Compound, Symmetry, Case, Functional, Bulk elastic modulus [GPa], expt.
gamma titanium aluminide, -, -, RPBE, 108, "TiAl (γ, P4/mmm): bulk modulus = 111 GPa"
cesium tetrachloromercurate, Pnma, -, optB86b-vdW, 13, -
413 MAX phase AlTi4N3, -, -, HSE06, 223, bulk modulus = 185 GPa (sound velocities)
rocksalt samarium monotelluride, Fm-3m, 4f states included as valence states, RPBE, 30, bulk modulus = 40 GPa (298 K)
Al2 Gd1, Fd-3m, -, PBE, 76, bulk modulus = 75.3 GPa
Cs2 O12 Te1 W3, P6_3, -, "revTPSS, Reuss's bound, as under hydrostatic pressure", 36, -
B1 lithium chloride, -, -, r²SCAN, 36, "bulk modulus = 29.53 GPa (rock salt, 295 K, isothermal, ultrasonic pulse)"
wolframite-type magnesium tungstate, P2/c, -, PBE, 132, "bulk modulus = 160 GPa (wolframite, powder, high-pressure x-ray diffraction)"